DFT results

compound	symmetry	case	functional	average volume per atom [A^3/atom]	experiment
trigonal TaZrS2Te2	P3m1	-	r2SCAN+D3(BJ)	25	-
hexagonal CdNiLa	P-62m	-	PBEsol	21	-
A15 Cr3Si	-	(001) plane strained biaxially by +3%	MACE-MPA-0 (machine-learned potential)	12	unstrained Cr3Si (Pm-3n): volume 11.81 Å³/atom (diffraction)
rhombohedral TiSrH4	R-3m	-	MACE-MPA-0 (machine-learned potential)	11	-